Crystal & Space group & Case & Functional & Remark & Top optical phonon [cm-1] & experimental value \\
\hline
ordered Hf$_{0.5}$Ti$_{0.5}$S$_{2}$ & P$\bar{3}$m1 & -1.2% uniaxial deformation along [0001] & PET-MAD-S 1.6+D3(BJ) (machine-learned potential) & without LO-TO splitting & 375 & - \\
Al$_{2}$O$_{3}$ & R$\bar{3}$ & +1% uniaxial deformation along [0001] & PBE+D3(BJ) & without LO-TO splitting & 724 & unstrained Al2O3 (corundum, R-3c): highest zone-centre phonon 751 cm⁻¹ (ceramic, Raman backscattering) \\
MgZnTe2 & P3m1 & +0.8% biaxial strain in the (0001) plane & GGA-PBEsol & without LO-TO splitting & 259 & - \\
Sb$_{2}$STe$_{2}$ & R3m & under an applied pressure of 6 GPa & PBE+D3 & without LO-TO splitting & 223 & - \\
HfNBr & - & two-dimensional (2D) nanosheet, biaxially strained in plane by +3% & GGA-PBE & without LO-TO splitting & 594 & - \\
AgCuS & Cmcm & (001)-plane biaxial strain: +1.5% & GGA-PBEsol & doubtful: it relaxed to a cell whose proportions differ from the given one's by over 8%; without LO-TO splitting & 295 & - \\
alpha-Sn & Fd$\bar{3}$m & under an applied pressure of 6 GPa & MACE-MPA-0 (machine-learned potential) & without LO-TO splitting & 190 & Sn (diamond cubic (alpha-Sn), Fd-3m): highest zone-centre phonon 198 cm⁻¹ (film, 300 K, Raman spectroscopy) \\
rock salt NaF & Fm$\bar{3}$m & - & PBE+SOC & without LO-TO splitting & 236 & highest zone-centre phonon 250.5 cm⁻¹ \\
LuSe & Fm$\bar{3}$m & fixed LuS cell & PET-OMat-S (machine-learned potential) & without LO-TO splitting & 235 & - \\
ordered In$_{0.5}$Al$_{0.5}$P$_{0.5}$As$_{0.5}$ & R3m & (0001)-plane biaxial strain: +1% & GFN1-xTB (tight binding) & without LO-TO splitting & 367 & - \\
Ti2AlCu & P4mm & - & EAM (force field) & without LO-TO splitting & 282 & - \\
ordered Ba$_{0.5}$Sr$_{0.5}$ZrO$_{3}$ & R3m & - & MACE-MPA-0+D3(BJ) (machine-learned potential) & without LO-TO splitting & 799 & - \\
TiSi$_{2}$C$_{3}$ & P3m1 & - & PET-OMat-S (machine-learned potential) & without LO-TO splitting & 857 & - \\
SnO$_{2}$ & P6$_{2}$22 & - & r²SCAN & without LO-TO splitting & 923 & SnO2 (rutile, P42/mnm): highest zone-centre phonon 776 cm⁻¹ (single crystal, B2g, Raman) \\
ordered Si$_{0.5}$Ge$_{0.25}$Sn$_{0.25}$ & Pmm2 & - & PET-MAD-S 1.6 (machine-learned potential) & without LO-TO splitting & 453 & - \\
KI & P63/mmc & at 3 GPa & PBE+D3(BJ) & without LO-TO splitting & 177 & KI (Fm-3m): highest zone-centre phonon 101 cm⁻¹ (film, far-infrared transmission) \\